Computed values

VASP (mBJ) gives 1.25 µm of Al3InP4, doped to 1e15 cm⁻³ a BV of 88.9 V, an electron ionization threshold energy of 3.56 eV and an electron drift velocity at breakdown of 0.629 10⁷ cm/s. HSE06 predicts that Pr$_4$O$_4$Se$_3$ in No. 38 (remark: 4f levels left out) has a computed direct gap E$_g$^dir of 2.30 eV. In experiments on it, the band gap is 1.87 eV (diffuse reflectance).